Calculated properties

compound	space group	system	method	remark	result	experiment
MgNiO₂	R-3m, #166	-	DFT-PBE	-	largest single-site spin moment (m_max) 1.551 Bohr magnetons	-
Ga₂Se₂Te	R-3m, #166	-	rev-vdW-DF2	-	a 3.806 Å; c lattice constant 28.44 Å; volumetric mass density 5.934 g cm⁻³; average nearest-neighbour interatomic distance 2.616 Å; average layer spacing d_avg 9.481 Å	-
FeB	Pnma	-	DFT-PBEsol	-	density of states within about 0.2 eV of the Fermi energy 0.804 states/eV per atom; spin polarization near the Fermi level -76.47 %; largest single-site spin moment (m_max) 1.167 Bohr magnetons	ordered moment = 1.1 μB (for Fe, 4 K, magnetisation)
Li₂AuGa	F-43m, #216	(1 1 0) surface plane, 10.9 Å thick	PBE+rVV10L	doubtful: it includes the strain energy of another functional's geometry	surface energy γ 1.0 J m⁻²	-
LiBeAs	-	(100) film, film thickness ~9 Å, plane indexed on the ordered lattice, Ag replacing the outermost Li atoms	DFT-PBE	-	electron affinity χ 4.0 eV	-
HgSiCSe	-	sheet, biaxial strain ε∥ = +1.5%	WC	-	work function Φ 4.3 eV	-
CoNi4	C2/m	(001) surface, 5.2 Å film	DFT-r2SCAN	-	density of states within about 0.2 eV of the Fermi energy 1.161 states/eV per atom; spin polarization near the Fermi level -74.50 %; largest single-site spin moment (m_max) 1.911 Bohr magnetons	-
AlBN₂	P3m1, #156	(11-20) surface plane, 4.3 Å thick	HSE06@PBE	-	calculated band-gap energy 3.2 eV	-
CuAu	C2/m, #12	(0 1 0) surface plane, 9.6 Å thick	DFT-PBE	-	work function Φ 4.7 eV	-
GaAl2As3	P3m1	(11-20) surface, 4.0 Å film	HSE06@PBE	-	IP 5.9 eV	-
WMoGeSi₃	Cm, #8	-	DFT-PBEsol	-	density of states within about 0.4 eV of the Fermi energy 0.159 states/eV per atom	-
SnCuO2	Pm	neutral Cu vacancy (site 2 of 3), 24-atom cell, from the pure elements	WC	doubtful: it includes the strain energy of another functional's geometry	energy of formation 1.4 eV	-